monoclinic scandium metaphosphate (ScP3O9) in Cc, monoclinic | r2SCAN0 | formation energy per atom: -2.8 eV/atom
cubic W3Al in Pm-3n, cubic | PBE | formation energy per atom: -0.1 eV/atom
orthorhombic ScTaIr4Si2 in Amm2, orthorhombic | r²SCAN | formation energy per atom: -0.8 eV/atom
monoclinic Ba3MgSi2 in P21/m, monoclinic | PBE | formation energy per atom: -0.3 eV/atom
tetragonal BaLa2H7 in I4/mmm, tetragonal | r²SCAN | formation energy per atom: -0.7 eV/atom
monoclinic NbVP2S6 in C2, monoclinic | r²SCAN | formation energy per atom: -0.7 eV/atom
La2Ni2I in R-3m | r²SCAN | formation energy per atom: -0.8 eV/atom
tetragonal Na2ZnGeO4 in I-4, tetragonal | r2SCAN+rVV10 | formation energy per atom: -1.9 eV/atom
CuS2 in P42/mnm | r²SCAN | formation energy per atom: -0.1 eV/atom
tetragonal TlBa2CoO5 in P4/mmm, tetragonal | r²SCAN | formation energy per atom: -1.8 eV/atom
LiIr2Sn in Fm-3m | r²SCAN | formation energy per atom: -0.3 eV/atom
hexagonal plumbous iodide (PbI2) in P63/mmc, hexagonal | r2SCAN+rVV10 | formation energy per atom: -0.7 eV/atom [experiment: PbI2 (P-3m1): formation enthalpy -175.5 kJ/mol (standard enthalpy quoted from a thermochemical table)]